Compound  Symmetry  Functional  Remark  Heat of formation [eV per atom]  lab value
Rb4Au4Se3S  Imm2  PBEsol  -  -0.69  -
intermetallic Zr2AgGa  P4/mmm  r2SCAN+SOC  -  -0.33  -
NaCaScF6 (sodium calcium scandium fluoride)  P3  LDA  -  -3.95  -
Be2Zn2TeS3  Cm  r2SCAN+D4  -  -0.94  -
IrSF  P3m1  vdW-DF-C09  -  -0.95  -
V2Cu3Ir3  P-6m2  HSE06  doubtful: it includes the strain energy of another functional's geometry  -0.24  -
Cu2GaAlO4 (copper gallium aluminum oxide)  Pmma  BLYP+D3  -  -1.85  -
Cd2ScZn  F-43m  PET-OMat-S (machine-learned potential)  -  -0.21  -
YInGaAlN4  Pm  LDA  -  -1.06  -
intermetallic SrLuZn2Ga2  P-3m1  HSE06  doubtful: it includes the strain energy of another functional's geometry  -0.50  -
ordered RhIn0.2Al0.8  P4/mmm  HSE06  -  -1.22  -
Ba2CuO2F2  I4/mmm  LDA  -  -2.98  -
CrP (chromium monophosphide)  Cmcm  r2SCAN  -  -0.15  CrP (Pnma): formation enthalpy -124 kJ/mol (give or take 0.044, at 298 K, by chemical transport)
ScPt5P  P4/mmm  optB88-vdW  -  -0.83  -
MgMo4AlC2 (magnesium molybdenum aluminum carbide)  P-6m2  SOGGA  -  -0.12  -
MgCd2ZnSO3  Pm  HSE06  -  -1.42  -
MgCuP (magnesium copper phosphide)  P4/nmm  OFR2  -  -0.44  -
HfGeS2  R-3m  rev-vdW-DF2  -  -1.14  -
YLuOs4Si4 (yttrium lutetium osmium silicide)  Cmmm  PBEsol  -  -0.72  -
intermetallic Ti2Ni3  C2/m  AM05  doubtful: it includes the strain energy of another functional's geometry  -0.37  -
NbZrSnSe6 (niobium zirconium tin selenide)  R3  PBEsol  doubtful: it includes the strain energy of another functional's geometry  -0.76  -
BeNa2I3Br  Cm  PBEsol  -  -1.19  -
intermetallic GaPd2Cu  Fm-3m  RPA@r2SCAN  -  -0.53  -
Ti2PtSi2 (titanium platinum silicide)  P4/mbm  MS-B86bl  -  -0.91  -